- Sc₂GaTe in P6₃/mmc: r2SCAN meta-GGA total magnetic moment per atom 0.00 Bohr magnetons per atom
- Ba₂SrH₄(CN₂) in P4/mbm: an estimate of Ce³⁺'s light (PBEsol ΔSCF and a learned potential's force constants, scaled to measurement) estimated Ce³⁺ 5d–4f photoluminescence (PL) energy 1.41 eV